First-principles data

Calculations on ZnLiPS4 (space group I-4, No. 82) (at a pressure of 1.5 GPa) with PET-MAD-S 1.6+D3(BJ) (machine-learned potential) yield an atomic volume of 20.0 Å³ per atom. Measurements on ZnLiPS4 (I-4) at ambient pressure find a volume of 20.96 Å³/atom (diffraction). With MACE-MPA-0 (machine-learned potential), we obtain for AuCs (space group Pm-3m, No. 221) (-3.6% uniaxial deformation along [001]) an atomic volume of 41.4 Å³ per atom. Experiment gives unstrained AuCs (Pm-3m) a volume of 38.60 Å³/atom (293 K, diffraction). Calculations on WSiC2 (space group P3m1, No. 156) with PET-OMAD-S (machine-learned potential) yield an atomic volume of 11.5 Å³ per atom. Calculations on Bi2Rb (space group Fd-3m, No. 227) with optB88-vdW yield an atomic volume of 38.7 Å³ per atom. With Stillinger-Weber (force field), we obtain for zinc-blende ZnSe ((110) biaxial strain, ε = +3%) an atomic volume of 23.5 Å³ per atom. Experiment gives unstrained ZnSe (F-43m) a volume of 22.55 Å³/atom (diffraction). Calculations on CdSrSi (space group P-6m2, No. 187) with r²SCAN yield an atomic volume of 27.1 Å³ per atom. With LDA, we obtain for HfSiSe (space group P4/nmm, No. 129) an atomic volume of 17.2 Å³ per atom. In experiments on it, the volume is 18.27 Å³/atom (diffraction). Calculations on spinel Al2MgS4 with GGA-PBEsol yield an atomic volume of 18.7 Å³ per atom. Experiment gives Al2MgS4 (Pnma) a volume of 19.10 Å³/atom (diffraction). Calculations on rock-salt CaS (space group Fm-3m, No. 225) with revPBE+D3(BJ) yield an atomic volume of 22.1 Å³ per atom. In experiments on it, the volume is 23.03 Å³/atom (diffraction). With PET-MAD-S 1.6 (machine-learned potential), we obtain for AlCuTi2 (space group P3m1, No. 156) an atomic volume of 15.4 Å³ per atom. Calculations on 3R-CaSi2 (space group R-3m) with r²SCAN yield an atomic volume of 22.4 Å³ per atom. Experimentally, CaSi2 (P-3m1) has a volume of 22.25 Å³/atom (diffraction). With r²SCAN, we obtain for rutile-type OsO2 (remark: doubtful) an atomic volume of 10.7 Å³ per atom. Experimentally, it has a volume of 10.75 Å³/atom (diffraction).